Simulation summary

Within r2SCAN, NaFeSn2O6 (C2/c) (+1.6% biaxial strain in the (001) plane, other dimensions held) (remark: not the ground state) is found to have a magnetic moment of 0.50 μ_B/atom. Li2AsPS6 (Cm) (biaxial ε∥ = +3%, (100) plane) was studied in GLLB-SC (remark: doubtful), where its direction-averaged hole mass mh (harmonic mean) equals 1.194 m_e. Within PBE, GeSiO4 (C2221) (strained +1.2% in shear between [010] and [100]) (remark: doubtful) is found to have a mean NN distance of 1.667 angstrom, a shortest Ge–neighbor distance in the first coordination shell of 1.768 angstrom and a first-shell Ge bond distance (max.) of 1.771 angstrom. Cs2Ag2TiSe4 (P42/mcm) was studied in PET-MAD-S 1.6 (machine-learned potential), where its C44 equals 12.12 GPa, its polycrystalline Poisson's ratio ν (Hill average) equals 0.268, its longitudinal acoustic velocity (polycrystalline average) equals 2.878 km/s, its polycrystalline transverse sound velocity equals 1.619 km/s and its elastic-constant Debye temperature TD equals 171.5 K. Within PBE, KBiSn2O6 (C2/m) is found to have a bulk modulus B0 of 79 GPa. Within PBE, MgZn2O3 (Cm) (biaxial ε∥ = -1%, (001) plane) is found to have a direction-averaged hole mass mh (harmonic mean) of 0.694 m_e, an E_strained − E_unstrained of 1.687 meV atom⁻¹ and a mean in-plane stress (negative in compression) of -2.104 GPa. HgSbTe2 (P-6m2) was studied in r2SCAN (remark: doubtful), where its DOS within ~0.2 eV of EF equals 0.710 states/eV per atom and its ⟨vF⟩ equals 3.549 10⁵ m/s. Within r2SCAN, NbWS2Se2 (P-6m2) (+2% biaxial strain in the (0001) plane) is found to have a calculated band gap of 0.00 eV. Within PBE, L10 FePd (P4/mmm) (remark: without LO-TO splitting) is found to have an ω_max(Γ) of 234 cm^-1. Within r2SCAN+rVV10, Ti3MoSi3Ge (Pm) ([100] axis strained uniaxially by -1%) is found to have a DOS within ~0.2 eV of EF of 0.504 states/eV per atom. C54 TiSi2 (Fddd) was studied in PBE, where its DOS within ~0.2 eV of EF equals 0.373 states/eV per atom. Experiment gives FePt (P4/mmm) an ordered moment of 2.8 μB (for Fe, by neutron diffraction, on a bulk sample). Within SCAN, L10 FePt (P4/mmm) is found to have a DOS within ~0.2 eV of EF of 0.576 states/eV per atom, a ⟨vF⟩ of 5.719 10⁵ m/s, a spin polarization near the Fermi level of -51.73 % and a largest atomic spin magnetic moment of 3.217 Bohr magnetons. Within AM05, a free-standing 2D crystal of MoSTe (isotropic in-plane strain of +2%) is found to have a calculated band gap of 0.70 eV. Experiment gives Co (Fm-3m) a volume of 11.13 Å³/atom (291 K, diffraction). Co (Fm-3m) was studied in r2SCAN, where its cell volume per atom equals 10.9 Å³/atom. Within PBE, ZrTa2 (I4/mmm) ([001] axis strained uniaxially by -3%) is found to have a DOS within ~0.2 eV of EF of 1.350 states/eV per atom, a ⟨vF⟩ of 3.544 10⁵ m/s, an E_strained − E_unstrained of 7.741 meV atom⁻¹ and a uniaxial stress (+ tensile, − compressive) of -4.123 GPa. YSc2AlN4 (P2/m) was studied in PBE, where its Voigt–Reuss–Hill shear modulus equals 125.8 GPa, its VRH-averaged elastic modulus E equals 308.1 GPa, its polycrystalline Poisson's ratio ν (Hill average) equals 0.225, its longitudinal acoustic velocity (polycrystalline average) equals 8.746 km/s and its polycrystalline transverse sound velocity equals 5.211 km/s. Within rigid-ion Morse (force field), MnZnO2 (P3m1) ([1-100] axis strained uniaxially by +0.8%) (remark: not the ground state) is found to have an E_strained − E_unstrained of 0.186 meV atom⁻¹ and a uniaxial stress (+ tensile, − compressive) of 0.584 GPa. GaAlP2 (R3m) (same cell size and shape as GaAlAs2) was studied in PET-OMat-S (machine-learned potential), where its bulk modulus B0 equals 42 GPa. Within rVV10, W7Nb (P-4m2) is found to have a formation energy per atom of 0.08 eV/atom. AlAsO4 (I-4) was studied in r2SCAN, where its calculated minimum vertical band gap equals 4.993 eV. Within RPBE, Fe2CoPt (P4mm) is found to have a magnetic moment of 1.90 μ_B/atom. Li2AgAl3O6 (C2/m) was studied in SevenNet-l3i5 (machine-learned potential) (remark: without LO-TO splitting), where its ω_max(Γ) equals 679 cm^-1. NbRuMo (P3m1) was studied in MACE-MPA-0 (machine-learned potential), where its formation energy per atom equals 0.01 eV/atom. Mg4HfSnO8 (P2/m) was studied in r2SCAN, where its cell volume per atom equals 11.1 Å³/atom. Within PBEsol, CrNbN2 (R-3m) is found to have a DOS within ~0.2 eV of EF of 0.513 states/eV per atom, a ⟨vF⟩ of 4.908 10⁵ m/s, a spin polarization near the Fermi level of 1.32 % and a largest atomic spin magnetic moment of 2.009 Bohr magnetons. LiAlS2 (R3m) was studied in PET-OMat-S (machine-learned potential), where its Voigt–Reuss–Hill shear modulus equals 19.49 GPa, its VRH-averaged elastic modulus E equals 49.98 GPa, its C11 equals 88.49 GPa, its C12 equals 34.40 GPa, its C13 equals 16.42 GPa and its C33 equals 51.54 GPa. Within PBEsol, MoCoSi (F-43m) (biaxial ε∥ = -3%, (001) plane) is found to have a magnetic moment of 0.16 μ_B/atom. Within LDA, Ga2Al3As5 (R3m) is found to have a density of 4.424 g/cm3, a mean NN distance of 2.436 angstrom, a lattice parameter a of 3.983 angstrom, a c lattice constant of 48.77 angstrom and a mean distance between the gallium site and the 4 closest atoms of 2.435 angstrom. Within PBEsol, CdZn3Se3Te (Cm) ([010] axis strained uniaxially by -1.2%) is found to have a first-shell Se bond distance (max.) of 2.600 angstrom and a mean transverse strain ε_trans of 0.364 %. MoBC (P-6m2) was studied in LDA, where its lattice parameter a equals 2.792 angstrom, its c lattice constant equals 3.658 angstrom, its density equals 7.987 g/cm3 and its mean NN distance equals 1.887 angstrom. As measured, VFe (Pm-3m) has a = 2.91 Å (295 K, experimental value quoted from the Pearson database). Within PBE, VFe (Pm-3m) is found to have a lattice parameter a of 2.879 angstrom, a density of 7.430 g/cm3 and a mean NN distance of 2.493 angstrom. Within optB88-vdW, GeO (P4/nmm) is found to have an electron band mass of 0.48 m_e.